First-principles data

SevenNet-0 (machine-learned potential) run on CaLi5 (space group P6/mmm) finished: incompressibility = 19 GPa
MACE-MPA-0 (machine-learned potential) run on AlRhCo2 (space group R-3m) finished: incompressibility = 177 GPa
LDA run on CsCl-type CoAl finished: incompressibility = 209 GPa [measured: bulk modulus = 162 GPa]
PET-MAD-S 1.6 (machine-learned potential) run on Cd2Zn6S7Se (space group Cm) finished: incompressibility = 68 GPa
GGA-PBE run on Mg2CdSbCl3 (space group P4/mmm) finished: incompressibility = 43 GPa
PET-OMat-S (machine-learned potential) run on Ir2CoNiAl4 (space group P4/mmm) finished: incompressibility = 191 GPa
GFN1-xTB (tight binding) run on zinc-blende InAs finished: incompressibility = 52 GPa [measured: bulk modulus = 58 GPa (cubic)]
GGA-PBEsol run on Na2MgPbO4 (space group I-4m2), at 3 GPa finished: incompressibility = 106 GPa
SevenNet-0 (machine-learned potential) run on RuTaO4 (space group Cmmm) finished: incompressibility = 238 GPa
GGA-PBE run on GeSi2C3 (space group P3m1), on the lattice of PbSi2C3 finished: incompressibility = 90 GPa
SevenNet-l3i5 (machine-learned potential) run on Ga2AlP3 (space group P3m1) finished: incompressibility = 78 GPa
r²SCAN run on NbFeP (space group F-43m) finished: incompressibility = 224 GPa